Calculated properties

## TiVO$_{4}$ (titanium vanadium oxide) in Cmmm, +1.6% (100) biaxial strain, out-of-plane dimension fixed
DFT (PBE) results
net magnetic moment μ: 0.17 Bohr magnetons per atom

## ZrTi4N5 in R-3m, +0.8% biaxial strain in the (0001) plane
MACE-MPA-0 (machine-learned potential) results
V/N: 10.2 Å^3/atom

## HgCdTe$_{2}$ (mercury cadmium telluride) in R3m
rev-vdW-DF2 results
V/N: 36.5 Å^3/atom

## Pb2SnZr3O9 in P-3m1
DFT (PBEsol) results
calculated bandgap energy: 2.16 eV

## Ni2Ti2N3F3 in R3, +2% biaxial strain in the (0001) plane, other dimensions held
DFT (PBE) results
net magnetic moment μ: 0.40 Bohr magnetons per atom

## Ir$_{2}$Pt$_{3}$PdSi$_{3}$ (iridium platinum palladium silicide) in Amm2
BLYP results
V/N: 15.8 Å^3/atom

## YMo$_{4}$N$_{5}$ (yttrium molybdenum nitride) in P4/mmm, +3% strain applied along the [001] axis
PET-OMAD-S (machine-learned potential) results
strain energy: 6.643 meV per atom
tension-positive uniaxial stress: 4.114 GPa

## alpha-quartz SiO$_{2}$, +2.25% strain applied along the [0001] axis
BKS (force field) results
strain energy: 2.007 meV per atom
tension-positive uniaxial stress: 2.232 GPa

## wurtzite ZnSe in P6$_{3}$mc
DFT (PBE) results
remark: doubtful
mean electronic dielectric constant ε$_{∞}$: 7.184
lab value: ZnSe (zinc blende, F-43m): electronic permittivity = 5.75

## KLiTa$_{2}$O$_{6}$ (potassium lithium tantalum oxide) in Pmm2
HSE06@PBE results
calculated bandgap energy: 4.01 eV

## Ge3C in P3m1
LAK results
DOS within ~0.2 eV of E$_{F}$: 0.061 states/eV per atom

## MgTiO$_{3}$ (magnesium titanium oxide) in Cm
DFT (PBEsol) results
hole effective mass (harmonic mean over directions): 1.751 mₑ

## tetragonal Al2 Ga1 In1 N4 in P4̄2m, +4.5% shear strain between [110] and [001]
HSE06@PBE results
calculated minimum direct energy gap: 3.055 eV

## TaSnS4, sheet
DFT (PBE) results
lowest zone-centre optic mode frequency (negative when imaginary): -44.54 cm⁻¹

## Mg2Si in Fm-3m, on the lattice of Mg2Ge
hybrid DFT (HSE06) results
calculated bandgap energy: 0.62 eV
lab value: unstrained Mg2Si (Fm-3m): band gap = 0.77 eV (extrapolated to 0 K)

## YNb3C3 in P-6m2
PET-OMAD-S (machine-learned potential) results
remark: doubtful: it relaxed to a cell whose proportions differ from the given one's by over 8%; without LO-TO splitting
ω$_{max}$(Γ): 631 cm⁻¹

## Zn$_{3}$Al$_{2}$Ge$_{3}$N$_{8}$ in Pm, under uniaxial strain of -2.4% in the [100] direction, other dimensions fixed
DFT (PBE) results
DOS within ~0.4 eV of E$_{F}$: 0.139 states/eV per atom

## V$_{5}$B$_{2}$Si T2 phase, +1.2% strain applied along the [100] axis
DFT (PBEsol) results
DOS within ~0.4 eV of E$_{F}$: 0.486 states/eV per atom
strain energy: 2.153 meV per atom
tension-positive uniaxial stress: 5.280 GPa

## cubic BaZrO$_{3}$, +2.4% strain applied along the [111] axis
revPBE results
calculated minimum direct energy gap: 3.219 eV
lab value: unstrained BaZrO3 (cubic perovskite, Pm-3m): smallest direct gap = 4.86 eV (UV-visible transmittance)

## HfTaFe4 in P63mc
DFT (PBE) results
V/N: 13.5 Å^3/atom

## Hg$_{3}$FeO$_{3}$F$_{3}$ in P1
PBE+U results
V/N: 15.1 Å^3/atom

## In$_{2}$GaP$_{3}$ (indium gallium phosphide) in P3m1
hybrid DFT (HSE06) results
calculated bandgap energy: 1.44 eV

## PbGe$_{7}$ (lead germanide) in Pmm2, applied [100]–[010] shear of +4.5%
GFN1-xTB (tight binding) results
calculated bandgap energy: 0.00 eV

## Au5Sn in R32
PET-OMat-S (machine-learned potential) results
V/N: 18.9 Å^3/atom
lab value: volume = 17.88 Å³/atom (diffraction)

## HfNbVIrO$_{8}$ in Pmmm
PET-OMat-S (machine-learned potential) results
V/N: 11.8 Å^3/atom

## GeSb$_{2}$Se$_{4}$, 2D slab
rev-vdW-DF2 results
cell parameter a: 3.988 angstrom
average nearest-neighbour interatomic distance: 2.784 angstrom
geometric thickness (center to center of the outermost atoms): 10.53 angstrom
minimum distance from Ge to its nearest neighbors: 2.638 angstrom
largest Ge–ligand distance in the first coordination shell: 2.638 angstrom

## Pb$_{2}$AlNbO$_{6}$ (lead aluminum niobium oxide) in P4/mmm
DFT (PBE) results
c$_{33}$: 260.0 GPa
c$_{44}$: 101.8 GPa

## SrPbNb$_{2}$O$_{6}$ (strontium lead niobium oxide) in P4/mmm
MACE-MPA-0 (machine-learned potential) results
K$_{0}$: 172 GPa

## TiAlN$_{2}$ (titanium aluminum nitride) in P4/mmm
PET-OMat-S (machine-learned potential) results
c$_{44}$: 145.1 GPa

## Li$_{2}$CdSi (lithium cadmium silicide) in P-6m2
DFT (r2SCAN) results
V/N: 18.2 Å^3/atom

## Sc$_{2}$RuBiO$_{6}$ (scandium ruthenium bismuth oxide) in R3
DFT (PBEsol) results
DOS within ~0.2 eV of E$_{F}$: 0.482 states/eV per atom
spin polarisation of the electronic states near the Fermi level: -97.40 %
highest spin magnetic moment among all atomic sites: 0.808 μB

## Ba3In2O6 in I4/mmm, -1.2% uniaxial strain along [001]
DFT (PBEsol) results
strain energy: 1.128 meV per atom
tension-positive uniaxial stress: -1.565 GPa